{"formula": "Sn3S5Se", "sg": "P31m", "case": "-0.75% biaxial strain in the (0001) plane", "xc": "LDA", "theoretical smallest direct gap [eV]": 1.381}
{"formula": "Li2AlIrO4", "sg": "P2/m, monoclinic", "case": "-1% biaxial strain in the (100) plane", "xc": "DSH", "theoretical smallest direct gap [eV]": 5.248}
{"formula": "Mg2CdZnO4", "sg": "P-42m", "xc": "DSH", "theoretical smallest direct gap [eV]": 4.394}
{"formula": "BiGaO2S", "sg": "P4mm", "xc": "HSE06+D3", "theoretical smallest direct gap [eV]": 3.531}
{"formula": "BaSiN2", "sg": "I-42d, tetragonal", "xc": "evGW0@r2SCAN", "theoretical smallest direct gap [eV]": 3.678, "measured": "BaSiN2 (Cmce): band gap 4.1 eV (powder, diffuse reflectance)"}
{"formula": "rhombohedral LaAlO3", "case": "+0.75% shear strain between [1-100] and [11-20]", "xc": "TASK", "remark": "doubtful: the cell may not be fully relaxed", "theoretical smallest direct gap [eV]": 5.163, "measured": "unstrained LaAlO3 (perovskite, R-3c): band gap 5.6 eV"}
{"formula": "Na2ScSbS4", "sg": "P2/m", "xc": "DD-r2SCANH", "theoretical smallest direct gap [eV]": 2.560}
{"formula": "rock-salt SrO", "sg": "Fm-3m", "xc": "mBJ", "theoretical smallest direct gap [eV]": 4.998, "measured": "smallest direct gap 5.79 eV (NaCl structure, 2 K, at X)"}
{"formula": "ordered Hg0.2Zn0.8Te", "sg": "R3m, rhombohedral", "case": "at 2 GPa", "xc": "DD-r2SCANH+SOC", "theoretical smallest direct gap [eV]": 1.300}
{"formula": "ScTaN2O", "sg": "Pmc21", "xc": "HSE06", "theoretical smallest direct gap [eV]": 3.041, "hole eff. mass (directional harmonic avg.) [m₀]": 0.656}
{"formula": "BaS2", "sg": "Immm, orthorhombic", "xc": "LDA", "theoretical smallest direct gap [eV]": 1.156}
{"formula": "Ge4SF6", "sg": "R3", "case": "at 6 GPa", "xc": "mTASK", "theoretical smallest direct gap [eV]": 4.005}
{"formula": "AgCuCdSiSe4", "sg": "I-4", "case": "on the lattice of AgCuCdGeSe4", "xc": "HSE06", "theoretical smallest direct gap [eV]": 1.283}
{"formula": "Al5PAs3Sb", "sg": "R3m, rhombohedral", "xc": "HSE06", "theoretical smallest direct gap [eV]": 1.523}
{"formula": "CuAlSnSe4", "sg": "I-4, tetragonal", "case": "+2% biaxial strain in the (001) plane, other dimensions held", "xc": "HSE06", "theoretical smallest direct gap [eV]": 1.820, "elastic strain energy [meV atom⁻¹]": 4.208, "average in-plane stress (σ_xx + σ_yy)/2 (tensile > 0) [GPa]": 1.273}
{"formula": "TeSe2", "sg": "C2/m, monoclinic", "xc": "r2SCANh", "theoretical smallest direct gap [eV]": 1.233}
{"formula": "Hg4SeSPo2", "sg": "I-4", "xc": "BLYP+SOC", "remark": "doubtful: the gap is so narrow that the bands may be crossed or inverted", "theoretical smallest direct gap [eV]": 0.026}
{"formula": "GaN", "sg": "P42/mnm", "xc": "GLLB-SC", "theoretical smallest direct gap [eV]": 3.241, "measured": "GaN (P63mc): band gap 3.4 eV (bulk)"}
{"formula": "Ca2CdSeO6", "sg": "R3", "case": "on the lattice of Ca2CdTeO6", "xc": "HSE06", "theoretical smallest direct gap [eV]": 2.876}
{"formula": "CdZn6S7", "sg": "R3m, rhombohedral", "xc": "mBEEF", "theoretical smallest direct gap [eV]": 2.435}
{"formula": "CsK2TlCl4", "sg": "P2/m, monoclinic", "xc": "B3PW91", "theoretical smallest direct gap [eV]": 5.624}
{"formula": "CsCaP", "sg": "P4/nmm, tetragonal", "case": "at 8 GPa", "xc": "PBE0", "theoretical smallest direct gap [eV]": 3.467}
{"formula": "Ga2S2Te", "sg": "I4_1md, tetragonal", "xc": "HSE03", "theoretical smallest direct gap [eV]": 2.963}
{"formula": "ordered PtSe0.5S0.5", "sg": "Fmmm, orthorhombic", "case": "-2.25% uniaxial strain along [100], other dimensions held", "xc": "HSE06", "theoretical smallest direct gap [eV]": 1.461, "elastic strain energy [meV atom⁻¹]": 6.336, "uniaxial stress σ (positive in tension) [GPa]": -4.554}
{"formula": "Na3AuS2", "sg": "R-3c, rhombohedral", "xc": "BLYP", "theoretical smallest direct gap [eV]": 2.939}
{"formula": "BaBi2Al2O7", "sg": "R32", "xc": "DD-PBE0", "theoretical smallest direct gap [eV]": 5.898}
{"formula": "HfNBr", "sg": "P4/nmm, tetragonal", "xc": "DD-PBE0", "theoretical smallest direct gap [eV]": 3.875}
{"formula": "KLuO2", "sg": "P6_3/mmc, hexagonal", "xc": "HISS+SOC", "theoretical smallest direct gap [eV]": 6.258}
{"formula": "GeSi3", "sg": "Cmcm", "case": "-1.5% biaxial strain in the (001) plane", "xc": "GW (G0W0 from HSE06)", "theoretical smallest direct gap [eV]": 1.021}
{"formula": "BaMgPH", "sg": "P6_3mc, hexagonal", "case": "-2% biaxial strain in the (0001) plane", "xc": "PBEsol+D3(BJ)+SOC", "theoretical smallest direct gap [eV]": 1.341}
{"formula": "PbHgSTe", "sg": "Pmm2, orthorhombic", "case": "on the lattice of CdHgSTe", "xc": "HSE06", "theoretical smallest direct gap [eV]": 1.355}
{"formula": "MgCd2AsClI2", "sg": "Pm, monoclinic", "case": "on the lattice of MgZn2AsClI2", "xc": "PBEsol", "theoretical smallest direct gap [eV]": 0.787}